* vanadium(III) nitride (P-62m, No. 189): PBE E_form -1.03 eV/atom [measured: VN (Fm-3m): formation enthalpy -217.2 kJ/mol (298 K)]
* Rb2PtC2 (P-3m1): PBE lowest zone-centre optic mode frequency (negative when imaginary) 35.62 1/cm
* GaCuSiO4 (Cc, No. 9), +0.5% biaxial strain in the (001) plane: PBE computed lowest direct band-gap energy E_dir 1.060 eV
* Pt2SiGe (Pmc21), +1% biaxial strain in the (001) plane, other dimensions held: PBE mean density of states in a window of roughly ±0.2 eV centred on EF 0.255 states/eV per atom, E_strain 3.134 meV per atom, half-trace of the in-plane stress tensor (compression negative) 3.204 GPa
* GaInY2S6 (P-6m2, No. 187), at 1.5 GPa: r2SCAN unit-cell parameter a 4.201 Å, cell parameter along the c axis 15.24 Å, crystal density 3.953 g/cc, mean nearest-neighbour distance 2.515 Å, shortest S–neighbor distance in the first coordination shell 2.378 Å, maximum first-shell bond length around sulfur 2.770 Å
* PtZnAl2 (P-3m1): PBE (remark: doubtful: it includes the strain energy of another functional's geometry) E_form -0.44 eV/atom
* cubic RbPbI3 (Pm-3m), on the lattice of CsPbI3: r2SCAN directionally averaged hole effective mass (harmonic mean) 0.155 mₑ
* Bi5Pb (P-62m, No. 189), at 1.5 GPa: r2SCAN V/N 30.3 A^3/atom
* rhombohedral Sb (R-3m), -2% biaxial strain in the (0001) plane: PBEsol strain perpendicular to the (0001) plane 2.275 %
* TiHfCuSb3 (Pmm2, No. 25): PBE mean density of states in a window of roughly ±0.2 eV centred on EF 0.647 states/eV per atom
* AlB3N4 (Imm2, No. 44), at 3 GPa: PET-MAD-S 1.6+D3(BJ) (machine-learned potential) V/N 9.1 A^3/atom
* molybdenum monocarbide (F-43m, No. 216): SevenNet-l3i5 (machine-learned potential) V/N 13.0 A^3/atom
* diantimony tritelluride, 2D slab: PBE lowest zone-centre optic mode frequency (negative when imaginary) 44.39 1/cm
* rutile-type iron difluoride, +1% uniaxial strain along [001]: PBEsol V/N 12.0 A^3/atom [measured: unstrained FeF2 (P42/mnm): volume 12.17 Å³/atom (diffraction)]
* SiGe (P3m1), +1.5% biaxial strain in the (0001) plane: PET-OMAD-S (machine-learned potential) (remark: without LO-TO splitting) highest Γ-point phonon frequency 457 1/cm [measured: Si0.5Ge0.5 (diamond-type random alloy, Fd-3m): highest zone-centre phonon 490 cm⁻¹ (film, 300 K, Raman scattering)]
* wurtzite gallium monophosphide, +4.5% biaxial strain in the (11-20) plane, other dimensions held: HSE06@PBE computed energy band gap 1.71 eV [measured: GaP (P63mc): band gap 2.19 eV (nanostructure, film, 10 K, photoluminescence excitation)]
* GeTeO4 (Cmmm, No. 65): mBJ computed lowest direct band-gap energy E_dir 2.267 eV
* Al4CuRu (P4/nmm, No. 129), -2% biaxial strain in the (001) plane: PBE mean density of states in a window of roughly ±0.4 eV centred on EF 0.431 states/eV per atom, half-trace of the in-plane stress tensor (compression negative) -2.392 GPa
* CuCl2 (Pnnm), -3% biaxial strain in the (010) plane, other dimensions held: rev-vdW-DF2 mean nearest-neighbour distance 2.250 Å, shortest Cu–neighbor distance in the first coordination shell 2.250 Å, maximum first-shell bond length around copper 2.250 Å
* HgPbO2 (Pmma, No. 51): vdW-DF-cx (remark: doubtful: it relaxed to a cell whose proportions differ from the given one's by over 8%) mean density of states in a window of roughly ±0.2 eV centred on EF 0.177 states/eV per atom
* HfN (P63/mmc), +0.8% uniaxial strain along [0001]: PBE average transverse strain -0.138 %
* Co3Mn (Pmmm, No. 47): MACE-MPA-0 (machine-learned potential) lowest zone-centre optic mode frequency (negative when imaginary) 135.2 1/cm
* BiLi6As (P4/mmm, No. 123): r2SCAN directionally averaged hole effective mass (harmonic mean) 0.292 mₑ, GH 28.63 GPa, aggregate Young's modulus Y (VRH) 67.34 GPa, elastic constant C11 89.82 GPa, elastic constant C12 -11.87 GPa
* Pd4PtCo4Fe3 (Pmm2, No. 25): SevenNet-0 (machine-learned potential) V/N 13.2 A^3/atom
* monoclinic indium(II) selenide (C2/m, No. 12): r2SCAN computed lowest direct band-gap energy E_dir 1.440 eV [measured: InSe (hexagonal layered): smallest direct gap 1.4 eV]
* Hf3TiN4 (Pm-3m), +2.4% uniaxial strain along [111]: CHGNet 0.3.0 (machine-learned potential) V/N 11.3 A^3/atom
* CoFeMn2V2Ti2 (P4mm, No. 99): SevenNet-0 (machine-learned potential) bulk elastic modulus 211 GPa
* PbSrAsBr (Pmm2, No. 25): LDA computed energy band gap 0.18 eV
* PdFe2MnB2 (Cmm2, No. 35): SevenNet-l3i5 (machine-learned potential) lowest zone-centre optic mode frequency (negative when imaginary) -119.9 1/cm
* CuSb2GaTe5 (P3m1), +1.2% biaxial strain in the (0001) plane: optB88-vdW mean density of states in a window of roughly ±0.2 eV centred on EF 0.308 states/eV per atom
* L12 Pd3Au (Pm-3m), +2% biaxial strain in the (110) plane, other dimensions held: PW91 mean density of states in a window of roughly ±0.2 eV centred on EF 1.355 states/eV per atom
* PtHfS4 (P2/m, No. 10), -2.4% biaxial strain in the (100) plane: GW (G0W0 from PBE) computed lowest direct band-gap energy E_dir 1.516 eV